First-principles data

As measured, unstrained WS2 (P63/mmc) has a thermal conductivity of 53 W/(m K) (bilayer), a thermal conductivity of 124 W/(m K) (in the basal plane, 295 K) and a thermal conductivity of 2.9 W/(m K) (along c, 295 K, frequency-domain thermoreflectance). Calculations on 2H-WS2 [P63/mmc] (-2% biaxial strain in the (0001) plane) with r2SCAN+D3(BJ) yield a wavenumber of the lowest-lying optical phonon at the Brillouin zone centre (negative if imaginary) of 26.68 cm⁻¹, an average κL at room temperature of 157.4 W/(m·K), a κ_lat ⊥ c at room temperature of 234.3 W/(m·K), a κph ∥ c at room temperature of 3.517 W/(m·K) and a κl,avg (300 K, no isotope scattering) of 221.6 W/(m·K).
With PBEsol, we obtain for hexagonal Mn3Ge [P63/mmc] (+2.4% biaxial strain in the (11-20) plane) a wavenumber of the lowest-lying optical phonon at the Brillouin zone centre (negative if imaginary) of 118.5 cm⁻¹.
Calculations on Zn7S2Se2Te3 [C2/m] (on the lattice of Sn7S2Se2Te3) with PBEsol yield a wavenumber of the lowest-lying optical phonon at the Brillouin zone centre (negative if imaginary) of -87.86 cm⁻¹.
With rVV10, we obtain for BaOBr [C2/m] a wavenumber of the lowest-lying optical phonon at the Brillouin zone centre (negative if imaginary) of 57.63 cm⁻¹.
Calculations on K3NaN4F2 [Cm] with r2SCAN yield a wavenumber of the lowest-lying optical phonon at the Brillouin zone centre (negative if imaginary) of 89.53 cm⁻¹.
With EAM (force field), we obtain for WPtAg [P4/nmm] (+1.2% biaxial strain in the (001) plane) a wavenumber of the lowest-lying optical phonon at the Brillouin zone centre (negative if imaginary) of 47.84 cm⁻¹.
With PET-OMat-S (machine-learned potential), we obtain for Zn3Sc2O6 [R3m] a wavenumber of the lowest-lying optical phonon at the Brillouin zone centre (negative if imaginary) of 63.68 cm⁻¹, an average κL at room temperature of 9.177 W/(m·K), a κ_lat ⊥ c at room temperature of 10.44 W/(m·K), a κph ∥ c at room temperature of 6.657 W/(m·K) and a κl,avg (300 K, no isotope scattering) of 9.365 W/(m·K).
Calculations on beta-SrGeP2O8 with PBEsol yield a wavenumber of the lowest-lying optical phonon at the Brillouin zone centre (negative if imaginary) of 39.30 cm⁻¹, a mean electronic dielectric constant ε∞ of 3.015 and a long-wavelength refractive index n∞ averaged over polarisation directions of 1.736.
With r2SCAN, we obtain for CaPd2P4 [I4/mmm] a wavenumber of the lowest-lying optical phonon at the Brillouin zone centre (negative if imaginary) of 66.18 cm⁻¹.
Calculations on stannite Cu2CdSnS4 [I-42m] (+2.4% uniaxial strain along [001], other dimensions held) with PBEsol yield a wavenumber of the lowest-lying optical phonon at the Brillouin zone centre (negative if imaginary) of 63.39 cm⁻¹.
Calculations on Cu2HgSiS4 [Pc] (+4.5% shear strain between [001] and [010]) with CHGNet 0.3.0 (machine-learned potential) yield a wavenumber of the lowest-lying optical phonon at the Brillouin zone centre (negative if imaginary) of 25.69 cm⁻¹.
With r2SCAN, we obtain for Fe2CoMn2Ni [P4mm] a wavenumber of the lowest-lying optical phonon at the Brillouin zone centre (negative if imaginary) of 114.9 cm⁻¹.
Calculations on AsSCl [P3m1] (on the lattice of SbSCl) with PET-MAD-S 1.6+D3(BJ) (machine-learned potential) yield a wavenumber of the lowest-lying optical phonon at the Brillouin zone centre (negative if imaginary) of -70.84 cm⁻¹.
Calculations on Ba2CdWO6 [I4/m] with LDA yield a wavenumber of the lowest-lying optical phonon at the Brillouin zone centre (negative if imaginary) of 45.11 cm⁻¹.
With MACE-MPA-0 (machine-learned potential), we obtain for HfV2O4 [Imma] a wavenumber of the lowest-lying optical phonon at the Brillouin zone centre (negative if imaginary) of 52.27 cm⁻¹.
With r2SCAN, we obtain for PtCuAl2 [P-6m2] a wavenumber of the lowest-lying optical phonon at the Brillouin zone centre (negative if imaginary) of 83.08 cm⁻¹, an ab-plane electron-phonon resistivity at room temperature of 20.44 micro-ohm cm, an e-ph resistivity at room temperature (I ∥ c) of 8.456 micro-ohm cm, an electron-phonon coupling strength λ of 0.494 and an electron mean free path at room temperature of 9.471 nm.
Calculations on ScBiO3 [Cc] with PBEsol yield a wavenumber of the lowest-lying optical phonon at the Brillouin zone centre (negative if imaginary) of 23.10 cm⁻¹, a mean electronic dielectric constant ε∞ of 5.977 and a long-wavelength refractive index n∞ averaged over polarisation directions of 2.445.
With PBEsol, we obtain for SbVO4 [I41/amd] a wavenumber of the lowest-lying optical phonon at the Brillouin zone centre (negative if imaginary) of -120.0 cm⁻¹.
With AM05, we obtain for Ni2AuAg [Fm-3m] (on the lattice of Ni2AuSn) a wavenumber of the lowest-lying optical phonon at the Brillouin zone centre (negative if imaginary) of 121.5 cm⁻¹.
Calculations on La2AsSe [Pmmn] with r2SCAN yield a wavenumber of the lowest-lying optical phonon at the Brillouin zone centre (negative if imaginary) of 70.36 cm⁻¹.
With revPBE0+SOC, we obtain for KNaCdSnS4 [I-4] a wavenumber of the lowest-lying optical phonon at the Brillouin zone centre (negative if imaginary) of 65.02 cm⁻¹.
Calculations on ZrMoN [P4/nmm] with PBEsol yield a wavenumber of the lowest-lying optical phonon at the Brillouin zone centre (negative if imaginary) of 135.9 cm⁻¹, an ab-plane electron-phonon resistivity at room temperature of 17.80 micro-ohm cm, an e-ph resistivity at room temperature (I ∥ c) of 17.35 micro-ohm cm, an electron-phonon coupling strength λ of 0.476 and an electron mean free path at room temperature of 7.435 nm.
Calculations on ordered Cd0.25Zn0.75Se0.75Te0.25 [Pmm2] (+2.4% uniaxial strain along [010]) with r2SCAN yield a wavenumber of the lowest-lying optical phonon at the Brillouin zone centre (negative if imaginary) of 46.35 cm⁻¹.
Calculations on Ca3Nb2O8 [R-3m] with MACE-MPA-0 (machine-learned potential) yield a wavenumber of the lowest-lying optical phonon at the Brillouin zone centre (negative if imaginary) of -54.12 cm⁻¹.
Calculations on TiAgB [Cmcm] (+1.2% biaxial strain in the (100) plane) with MACE-MPA-0 (machine-learned potential) yield a wavenumber of the lowest-lying optical phonon at the Brillouin zone centre (negative if imaginary) of 105.0 cm⁻¹.
Calculations on Ca2HgSi [Fm-3m] with r2SCAN yield a wavenumber of the lowest-lying optical phonon at the Brillouin zone centre (negative if imaginary) of 84.81 cm⁻¹.
With PET-MAD-S 1.6 (machine-learned potential), we obtain for In2BAlSb4 [Pm] a wavenumber of the lowest-lying optical phonon at the Brillouin zone centre (negative if imaginary) of 29.74 cm⁻¹.
Calculations on MgAgBi [P63mc] with r2SCAN yield a wavenumber of the lowest-lying optical phonon at the Brillouin zone centre (negative if imaginary) of 29.20 cm⁻¹.
Calculations on In3Ga3P4Sb2 [P3m1] with PBEsol yield a wavenumber of the lowest-lying optical phonon at the Brillouin zone centre (negative if imaginary) of 25.54 cm⁻¹.
Calculations on Ta3Ni [P4/mmm] with PBEsol yield a wavenumber of the lowest-lying optical phonon at the Brillouin zone centre (negative if imaginary) of 104.4 cm⁻¹.
Calculations on KBTiO4 [I-4] with PET-OMat-S (machine-learned potential) yield a wavenumber of the lowest-lying optical phonon at the Brillouin zone centre (negative if imaginary) of 47.11 cm⁻¹.
With SevenNet-l3i5 (machine-learned potential), we obtain for MnCo7 [Fm-3m] a wavenumber of the lowest-lying optical phonon at the Brillouin zone centre (negative if imaginary) of 110.9 cm⁻¹.